Computed values

Task: estimate the M06-SX result for chromium at the molybdenum position (site 2 of 3) in Mo3WS2Se6 (Pm, #6) (on 1 of 6 sublattice sites).
Answer: calculated largest energy gap near the Fermi level 1.377 eV and calculated E_LUMO − E_HOMO 1.377 eV

Task: estimate the TM result for Al3In3P2As4 (C222, #21).
Answer: calculated largest energy gap near the Fermi level 1.368 eV and calculated E_LUMO − E_HOMO 1.368 eV

Task: estimate the HSE06 hybrid DFT result for indium at the cadmium position (site 2 of 4) in Cd4MgS2Se3 (Cm, #8) (on 1 of 12 sublattice sites).
Answer: calculated largest energy gap near the Fermi level 1.218 eV and calculated E_LUMO − E_HOMO 0.000 eV

Q: What does r2SCAN meta-GGA give for O substituting for Cl in Hg3AsS4Cl (P63mc) (1 in 4) (remark: doubtful: it relaxed to a cell whose proportions differ from the given one's by over 8%)?
A: The calculated largest energy gap near the Fermi level is 0.643 eV and the calculated E_LUMO − E_HOMO is 0.317 eV.
Measurements on Hg3AsS4Cl (P63mc) find an optical gap of 2.41 eV (taken as an indirect gap, at room temperature, from a Tauc plot of absorption, on a single crystal).

Q: What does r2SCAN meta-GGA give for antimony at the selenium position (site 4 of 4) in Cd3SSe2 (P3m1, #156) (8.33% Sb-doped)?
A: The calculated largest energy gap near the Fermi level is 0.648 eV and the calculated E_LUMO − E_HOMO is 0.000 eV.

Q: What does HSE06+D3(BJ) give for NbTeBr3 (P2/c, #13)?
A: The calculated largest energy gap near the Fermi level is 1.508 eV and the calculated E_LUMO − E_HOMO is 1.508 eV.

Task: estimate the HSE06 hybrid DFT result for gallium at the silicon position in GeSiN2O (Cc, #9) (25% Ga-doped).
Answer: calculated largest energy gap near the Fermi level 3.852 eV, calculated E_LUMO − E_HOMO 0.000 eV, total spin moment ms of the cell 1 μ_B and maximum atom-resolved spin moment 0.216 μ_B

Q: What does B3PW91 give for BaGe3Se4 (Pm) (remark: doubtful: the step to a band edge, which was taken from another method's bands, may not hold here)?
A: The calculated largest energy gap near the Fermi level is 1.379 eV and the calculated E_LUMO − E_HOMO is 1.379 eV.

Task: estimate the HSE06 hybrid DFT result for a neutral selenium-on-sodium antisite (site 1 of 4) in MgNa4Si2Se6 (C2, #5) (26-atom host supercell).
Answer: calculated largest energy gap near the Fermi level 0.947 eV, calculated E_LUMO − E_HOMO 0.744 eV, total spin moment ms of the cell 1 μ_B and maximum atom-resolved spin moment 0.434 μ_B
In the lab, undoped MgNa4Si2Se6 (C2) shows a band gap of 2.85 eV (UV-vis-NIR diffuse reflectance).

Task: estimate the HISS+SOC result for a 2D sheet of Sb2STe2.
Answer: calculated largest energy gap near the Fermi level 1.431 eV and calculated E_LUMO − E_HOMO 1.431 eV

Q: What does HSE06 hybrid DFT give for a neutral vacancy on the tellurium sublattice (site 3 of 4) in Cd5MgS2Te4 (Cm, #8) (24-atom host supercell)?
A: The calculated largest energy gap near the Fermi level is 1.483 eV and the calculated E_LUMO − E_HOMO is 1.483 eV.

Q: What does HSE06 hybrid DFT give for germanium at the antimony position in La3SbO3 (P-1, #2) (on 1 of 4 sublattice sites) (remark: doubtful)?
A: The calculated largest energy gap near the Fermi level is 0.685 eV, the total spin moment ms of the cell is 0.000 μ_B and the maximum atom-resolved spin moment is 0.000 μ_B.

Q: What does HSE06 hybrid DFT give for nitrogen at the carbon position (site 6 of 8) in TiSi7C8 (Cm, #8) (on 1 of 16 sublattice sites)?
A: The calculated largest energy gap near the Fermi level is 2.079 eV, the calculated E_LUMO − E_HOMO is 0.145 eV, the total spin moment ms of the cell is 0.998 μ_B and the maximum atom-resolved spin moment is 0.384 μ_B.

Q: What does DFT-LDA give for NaHCN2 (Pbcm)?
A: The calculated largest energy gap near the Fermi level is 3.958 eV and the calculated E_LUMO − E_HOMO is 3.958 eV.

Task: estimate the HSE06 hybrid DFT result for a neutral vacancy on the oxygen sublattice (site 2 of 3) in NiMnSc2O6 (P21/c, #14) (40-atom host supercell) (remark: not the ground state).
Answer: calculated largest energy gap near the Fermi level 1.490 eV, calculated E_LUMO − E_HOMO 1.490 eV, total spin moment ms of the cell 20 μ_B and maximum atom-resolved spin moment 3.602 μ_B

Q: What does HSE06 hybrid DFT give for a neutral beryllium-on-zinc antisite in ZnBeSe2 (P-4m2, #115) (32-atom host supercell)?
A: The calculated largest energy gap near the Fermi level is 3.576 eV and the calculated E_LUMO − E_HOMO is 3.576 eV.